Simulation summary

DFT-PBEsol run on Pd3Cu2In2 (R-3m, rhombohedral), (0001) plane strained biaxially by -1% finished: average DOS within approximately ±0.2 eV of the Fermi level = 0.353 states/eV per atom, total energy per atom referenced to zero strain = 2.941 meV/atom, mean in-plane stress σ_∥ (positive = tensile) = -3.078 GPa
DFT-PBEsol run on MoPtGa (Cmmm) (remark: without LO-TO splitting) finished: highest phonon wavenumber at q = 0 (without LO–TO splitting) = 273 cm-1
EAM (force field) run on TiMo5Al2 (P-4m2) (remark: without LO-TO splitting) finished: highest phonon wavenumber at q = 0 (without LO–TO splitting) = 383 cm-1
DFT (LDA) run on ZrSi2O6 (C2) finished: computed band-gap energy = 5.2 eV
MACE-MPA-0 (machine-learned potential) run on ordered Mg0.5Cd0.25Zn0.25S (P3m1, trigonal), (0001) plane strained biaxially by +2.4% finished: total energy per atom referenced to zero strain = 8.048 meV/atom, mean in-plane stress σ_∥ (positive = tensile) = 2.252 GPa
DFT-PBEsol run on BaAgGa3 (I4mm) finished: enthalpy of formation = -0.4 eV/atom
r²SCAN+SOC run on Ti3ZrBi2P2 (P-6m2), at 5 GPa finished: average DOS within approximately ±0.4 eV of the Fermi level = 0.472 states/eV per atom
r²SCANh run on Hg2Pb3SnS6 (P3m1, trigonal) finished: computed direct band gap = 0.976 eV
DFT-PBEsol run on Sc4Co2PdZn (R-3m), spins ferromagnetic finished: enthalpy of formation = -0.5 eV/atom
TASK run on ordered CdHf0.5Zr0.5N2 (P2/m, monoclinic), lattice parameters set to Mg2HfZrN4 values finished: computed direct band gap = 2.816 eV
DFT-r2SCAN run on ordered Mo0.5W0.5O3 (P4mm, tetragonal), ε = -2.4% along [110], all other strain components zero finished: computed band-gap energy = 0.5 eV
G0W0+BSE run on GeSc2Se4, 2D sheet finished: electron–hole binding energy of the lowest direct excitonic state = 0.407 eV
DFT-PBEsol run on MgLa2Co2 (Cmmm, orthorhombic), +2.4% axial strain in the [001] direction finished: average volume per atom = 23 Å3/atom
PBEsol+D3 run on N (C2/m, monoclinic) finished: computed direct band gap = 7.383 eV [measured: N2 (Pa-3): optical gap 8.5 eV (film, 6 K, VUV absorption)]
DFT-r2SCAN run on RuPd3 (Pm-3m, cubic) finished: ν_VRH = 0.318, longitudinal sound velocity v_l (polycrystalline) = 5.367 km/s, aggregate shear-wave velocity V_S = 2.772 km/s, Θ_D (elastic) = 378.3 K
r²SCAN+D3(BJ) run on CBr4 phase II, under 2 GPa finished: average volume per atom = 26 Å3/atom [measured: CBr4 (C2/c) at ambient pressure: volume 31.88 Å³/atom (diffraction)]
GFN1-xTB (tight binding) run on ordered PbS0.25Te0.75 (R-3m, rhombohedral) finished: average volume per atom = 28 Å3/atom
DFT-r2SCAN run on CaSiP2O8 (C2/c, monoclinic), -1.2% axial strain in the [001] direction finished: total energy per atom referenced to zero strain = 0.920 meV/atom, applied uniaxial stress (σ > 0 for tension) = -1.809 GPa
MACE-MPA-0 (machine-learned potential) run on Sc3Ni2Ag (P4/mmm, tetragonal), lattice parameters set to Sc3Pd2Ag values finished: elastic constant C44 = 28.48 GPa, ν_VRH = 0.284, longitudinal sound velocity v_l (polycrystalline) = 4.503 km/s, aggregate shear-wave velocity V_S = 2.475 km/s, Θ_D (elastic) = 308.1 K
r²SCAN+D3(BJ) run on Sb4TeSe3I4 (P3m1) finished: computed direct band gap = 1.322 eV
SevenNet-l3i5+D3(BJ) (machine-learned potential) run on C14H20CuF12N2O2 (P2/c, monoclinic), under 1.5 GPa (remark: without LO-TO splitting) finished: highest phonon wavenumber at q = 0 (without LO–TO splitting) = 3389 cm-1
rVV10 run on C7H6ClNO4S (P-1, triclinic) finished: a-axis length = 6.915 Å, lattice constant b = 8.121 Å, c lattice constant = 8.636 Å, crystal density = 1.810 g/cc, average nearest-neighbor distance = 1.248 Å, minimum distance from H to its nearest neighbors = 1.088 Å [measured: a = 6.975, b = 8.231, c = 8.789 Å (298 K, on the paper's own axes)]
PET-MAD-S 1.6 (machine-learned potential) run on RaSrSTe (P2_1/m, monoclinic), Pm chemical order, 50% hetero-pairs finished: total energy with respect to the R3m-ordered phase = -6.366 meV/atom
PBEsol+DMFT run on Mn2B (I4/mcm) finished: largest long-lived d-shell local moment in the paramagnetic state = 0.353 Bohr magnetons, instantaneous d-shell moment (maximum over sites) = 1.979 Bohr magnetons, QP mass enhancement = 1.469